{"formula": "W2PtNi", "sg": "Pmmm", "case": "+1.5% biaxial strain in the (001) plane", "xc": "DFT (PBEsol)", "cell volume per atom [Å³ per atom]": 14.4}
{"formula": "Ni3Nb", "sg": "Pmmn", "xc": "DFT (PBE)", "cell volume per atom [Å³ per atom]": 12.4, "experiment": "volume = 12.44 Å³/atom (diffraction)"}
{"formula": "SnGeSiN4", "sg": "P2_1/m", "xc": "DFT-LDA", "cell volume per atom [Å³ per atom]": 12.8}
{"formula": "BiLa2MgO6", "sg": "R-3", "case": "at 12 GPa", "xc": "r2SCAN meta-GGA", "cell volume per atom [Å³ per atom]": 13.0}
{"formula": "WCu", "sg": "Pmma", "xc": "DFT (PBE)", "cell volume per atom [Å³ per atom]": 14.1}
{"formula": "ReW3V4Zr4", "sg": "C2/m", "case": "+2% uniaxial strain along [100]", "xc": "PET-OMat-S (machine-learned potential)", "cell volume per atom [Å³ per atom]": 17.6}
{"formula": "InSc2YN4", "sg": "R-3m", "xc": "TPSS", "cell volume per atom [Å³ per atom]": 12.6}
{"formula": "NiPdCoMn", "sg": "Pmm2", "xc": "MACE-MPA-0 (machine-learned potential)", "cell volume per atom [Å³ per atom]": 12.9}
{"formula": "ZrAl2BaO6", "sg": "P4/mmm", "case": "at 10 GPa", "xc": "DFT (PBEsol)", "cell volume per atom [Å³ per atom]": 10.0}
{"formula": "WC-type niobium(III) nitride", "case": "at 2.5 GPa", "xc": "DFT (PBE)", "cell volume per atom [Å³ per atom]": 10.8, "experiment": "NbN (P-6m2) at ambient pressure: volume = 10.44 Å³/atom (diffraction)"}
{"formula": "InAlPAs", "sg": "P3m1", "case": "+0.5% biaxial strain in the (0001) plane", "xc": "DFT (PBEsol)", "cell volume per atom [Å³ per atom]": 24.3}
{"formula": "InAl2As3", "sg": "P3m1", "xc": "DFT (PBEsol)", "cell volume per atom [Å³ per atom]": 24.6}